| Compound | Symmetry | System | Theory | Remark | Result | experiment |
|---|---|---|---|---|---|---|
| NdIr$_3$B$_2$ | P6/mmm | - | DFT-PBE | - | electronic density of states near the Fermi level (within about 0.2 eV) 2.019 states/eV per atom; DOS spin polarization near E$_F$ 92.12 %; largest atomic spin magnetic moment 3.302 Bohr magnetons | - |
| Si$_3$C | R3m | uniaxial strain ε = -2% along [0001] | Tersoff (force field) | - | E$_{strained}$ − E$_{unstrained}$ 4.359 meV atom⁻¹; applied uniaxial stress (σ > 0 for tension) -4.829 GPa | - |
| ellisite (Tl$_3$AsS$_3$) | - | - | HSE06@PBE | - | calculated electronic band gap 1.7 eV | - |
| WMo$_3$O$_{12}$ | Pm | - | rVV10 | without LO-TO splitting | highest phonon wavenumber at q = 0 (without LO–TO splitting) 1008 cm-1 | - |
| InB$_5$N$_4$P$_2$ | Cm | - | rev-vdW-DF2 | - | calculated density 3.240 g/cm^3; average nearest-neighbor distance 1.588 Å; lattice parameter a 14.22 Å; b-axis lattice constant 2.849 Å; c-axis lattice parameter 8.428 Å; conventional-cell β 120.6 deg | - |
| SbB$_7$N$_8$ | Amm2 | in the unit cell of AlB$_7$N$_8$ | DFT-PBE | - | calculated electronic band gap 0.0 eV | - |
| InGaZnO$_4$ | R3m | uniaxial strain ∥ [11$\bar{2}$0]: -3%, transverse dimensions constant | DFT-PBEsol | - | calculated E$_g$^dir 1.190 eV | unstrained InGaZnO4 (R-3m): band gap 3.27 eV (powder, optical gap) |
| RuIrNiSi$_6$ | I4mm | - | SevenNet-0 (machine-learned potential) | - | c$_{44}$ 22.29 GPa | - |